{"formula": "FeO", "sg": "P42/mmc", "expt.": "FeO (Fm-3m): ordered moment 4.03 μB (for Fe, for the composition Fe₀.₉₉O, at 8 K, by neutron diffraction, on a powder)", "xc": "r²SCANh", "maximum atomic magnetic moment μ_max [μB]": 3.39, "magnetic polarization J [T]": 0.00, "min(E_non-FM) − EFM [meV per magnetic atom]": -94}
{"formula": "Hg3AlCl4", "sg": "P-1", "xc": "r²SCAN+D4", "decomposition energy ΔEd (compound minus competing phases) [meV atom⁻¹]": 5}
{"formula": "FeVF8", "sg": "P2_1", "xc": "r²SCAN+rVV10", "crystallographic density Dx [g/cm³]": 3.22, "decomposition energy ΔEd (compound minus competing phases) [meV atom⁻¹]": 11, "cohesion energy [eV/atom]": 4.51}
{"formula": "ZrSiSb", "sg": "P4/nmm", "case": "compare: mixture", "xc": "LDA", "LDA equilibrium volume [Å3/atom]": 19.43, "E_form calculated within the LDA [eV/atom]": -0.689}